Simulation summary

1. K$_3$CuCr$_2$O$_8$ [P$\bar{3}$m1]: DFT-PBE lowest optical phonon at the zone centre (negative if imaginary) 45.76 cm⁻¹
2. Fe$_2$BSb [P2$_1$]: DFT-PBE lattice constant a 4.078 Å, lattice constant b 5.024 Å, lattice constant c 5.466 Å, density 7.270 g/cm³, mean distance to the nearest neighbour 2.171 Å, β of the conventional cell 94.71 °
3. EuBi$_3$ [P4/mmm], using the EuSn$_3$ cell parameters: optB88-vdW+U density of states within about 0.4 eV of the Fermi level 0.506 states/eV per atom, largest spin moment on one atom 6.732 μB
4. SrSc$_2$ZrO$_6$ [R32]: DFT-PBEsol energy of formation -3.3 eV per atom
5. InGaSbAs3 [P3m1]: r²SCAN+D3(BJ) density of states within about 0.2 eV of the Fermi level 0.147 states/eV per atom
6. L10 NiFe [P4/mmm], -1% biaxial strain in the (001) plane: DFT-PBEsol net moment 1.6 μB per atom [experimental value: unstrained Fe0.5Ni0.5 (alloy, Fm-3m): saturation moment per atom 1.65 μB (magnetisation)]
7. BaSrTi$_2$O$_6$ [P4/mmm], +1.5% uniaxial strain parallel to [001]: rigid-ion Morse (force field) (remark: without LO-TO splitting) top optical phonon 694 cm⁻¹
8. Cd2SSe [R-3m], at 2 GPa: DFT-PBE calculated band gap 0.0 eV
9. Cd$_4$SeTe$_3$ [I$\bar{4}$2m]: PBE+D3 mean electron mass 0.05 electron masses
10. LiHgP [F$\bar{4}$3m]: DFT-PBE bulk modulus 52 GPa
11. AuNiPdSn [P3m1]: DFT-PBEsol mean Fermi velocity 3.806 10⁵ m/s
12. TaW [Imma]: DFT-r2SCAN density of states within about 0.2 eV of the Fermi level 0.671 states/eV per atom, mean Fermi velocity 5.729 10⁵ m/s, shear modulus (Hill average) 89.50 GPa, Young's modulus (Hill average) 240.0 GPa, Poisson's ratio (Hill average) 0.341, longitudinal speed of sound in a polycrystal 4.550 km/s
13. SmNiGa$_4$ [Cmcm]: DFT-PBE energy of formation -0.5 eV per atom
14. β′-AgZn: DFT-PBEsol density of states within about 0.2 eV of the Fermi level 0.243 states/eV per atom, mean Fermi velocity 14.66 10⁵ m/s, shear modulus (Hill average) 26.56 GPa, Young's modulus (Hill average) 73.92 GPa, elastic constant C11 120.3 GPa, elastic constant C12 110.4 GPa [experimental value: C11 101.9 GPa (ultrasonic pulse-echo data of Matsuo 1980)]
15. WMo$_3$N$_4$ [C2/m]: DFT-PBEsol density of states within about 0.2 eV of the Fermi level 0.441 states/eV per atom
16. cubic Sr2CdWO6, at 2 GPa: DFT-PBEsol hole mass (harmonic mean over directions) 0.619 m_e